At the DFT (LDA) level, Cs2SCl6 [Fm-3m] shows a cell volume per atom of 26.3 A^3/atom. At the DFT-PBEsol level, SrYCuS3 [Cmcm] shows a cell volume per atom of 20.9 A^3/atom. According to DFT-PBEsol, TiCuB [Cmcm] (-2.25% biaxial strain in the (001) plane) has a cell volume per atom of 10.3 A^3/atom. As measured, unstrained CeO2 (Fm-3m) has a volume of 13.20 Å³/atom (diffraction). According to DFT-r2SCAN, ceria (CeO2) [Fm-3m] (+2% biaxial strain in the (001) plane) has a cell volume per atom of 13.8 A^3/atom. At the r2SCAN+D4 level, BaGa2Se4 [Cccm] shows a cell volume per atom of 28.8 A^3/atom. At the DFT-r2SCAN level, ZnIr2Sn2 [C2/m] shows a cell volume per atom of 18.1 A^3/atom. At the MACE-MPA-0 (machine-learned potential) level, Ge3C [R-3m] (+0.8% biaxial strain in the (0001) plane) shows a cell volume per atom of 17.5 A^3/atom. Experimentally, HfGeTe (P4/nmm) has a volume of 21.22 Å³/atom (diffraction). At the DFT-HSE06 level, HfGeTe [P4/nmm] shows a cell volume per atom of 21.2 A^3/atom. According to DFT-r2SCAN, CdHg2Cu2Te5 [R3m] has a cell volume per atom of 30.8 A^3/atom. According to DFT-r2SCAN, HfNi2Si2 [I4/mmm] (at 20 GPa) has a cell volume per atom of 12.2 A^3/atom. At the OFR2 level, MgLi2SiTe4 [I-42m] shows a cell volume per atom of 29.4 A^3/atom. At the DFT-r2SCAN level, TiRhP [F-43m] shows a cell volume per atom of 15.7 A^3/atom. At the DFT-r2SCAN level, Hf4IrAu [P4/mmm] (+1% uniaxial strain along [001]) shows a cell volume per atom of 19.6 A^3/atom. At the HISS+SOC level, La2Ni3Ge [P-6m2] (-1% biaxial strain in the (0001) plane) shows a cell volume per atom of 19.8 A^3/atom. According to SCAN+rVV10, YNiB2 [Amm2] (+2.25% uniaxial strain along [100]) has a cell volume per atom of 13.7 A^3/atom. At the DFT-HSE06 level, W2IrNi [Pmm2] (+3% uniaxial strain along [100]) shows a cell volume per atom of 14.2 A^3/atom. According to DFT-HSE06, ZrCo3Si2 [P6/mmm] has a cell volume per atom of 12.4 A^3/atom. At the SG4 level, HfZr3Ga4 [Cm] shows a cell volume per atom of 18.6 A^3/atom. Experimentally, unstrained SrCl2 (Fm-3m) has a volume of 28.30 Å³/atom (diffraction). According to PET-OMat-S+D3(BJ) (machine-learned potential), fluorite-type SrCl2 [Fm-3m] (+1.2% biaxial strain in the (111) plane) has a cell volume per atom of 28.4 A^3/atom. At the DFT-PBEsol level, ordered Hg0.2Zn0.8Te [R3m] (-1.5% uniaxial strain along [1-100]) shows a cell volume per atom of 29.0 A^3/atom. According to r2SCAN+D3(BJ), SbSeCl [P63mc] has a cell volume per atom of 28.0 A^3/atom. At the DFT-r2SCAN level, Mg3ZnO [Pm-3m] shows a cell volume per atom of 15.1 A^3/atom. According to DFT-r2SCAN, Sc2Pd2LiAu [Amm2] has a cell volume per atom of 17.2 A^3/atom. At the PET-OMat-S (machine-learned potential) level, ZnGaSnBi2Sb [Imm2] shows a cell volume per atom of 34.3 A^3/atom. According to r2SCAN+D3(BJ), ZnN6 [P21/c] (+1.5% biaxial strain in the (100) plane) has a cell volume per atom of 13.7 A^3/atom. According to DFT-PBEsol, CuZn2GaTe4 [I-42m] (+0.8% biaxial strain in the (100) plane) has a cell volume per atom of 27.5 A^3/atom. At the DFT-PBEsol level, RhSc2AlS6 [R-3] shows a cell volume per atom of 18.3 A^3/atom. At the DFT-r2SCAN level, ordered Ga0.5Al0.5BN2 [Amm2] (+0.8% biaxial strain in the (001) plane) shows a cell volume per atom of 8.3 A^3/atom. According to DFT-r2SCAN, Mg2Y3Lu [P4/mmm] has a cell volume per atom of 29.1 A^3/atom. At the DFT-HSE06 level, Ba2ZrPdO6 [Fm-3m] shows a cell volume per atom of 13.5 A^3/atom. According to ωB97X, NaBa2SbO [P4/mmm] has a cell volume per atom of 29.4 A^3/atom. According to optPBE-vdW, SrMg5Pd2 [Immm] has a cell volume per atom of 23.2 A^3/atom.